1. Fe<sub>3</sub>Co<sub>3</sub>Cu<sub>4</sub> (space group No. 156), lattice parameters set to Fe<sub>3</sub>Co<sub>3</sub>Pd<sub>4</sub> values: HSE net magnetic moment 1.6 μB per atom
2. CeIrAl<sub>4</sub>Si<sub>2</sub> (space group No. 123): PBEsol+SOC largest spin moment on one atom 0.136 μB, largest orbital moment on one atom, in size 0.122 μB [experiment: ordered moment = 1.41 μB (tetragonal KCu4S3 type, for Ce, 3.2 K, neutron powder diffraction)]
3. CoPt2Ni9 (space group P-3m1), +0.5% biaxial strain in the (0001) plane: HSE net magnetic moment 0.9 μB per atom
4. SrAu<sub>2</sub>Ga<sub>2</sub> (space group No. 129): GGA-PBEsol density of states within about 0.2 eV of the Fermi level 0.427 states/eV per atom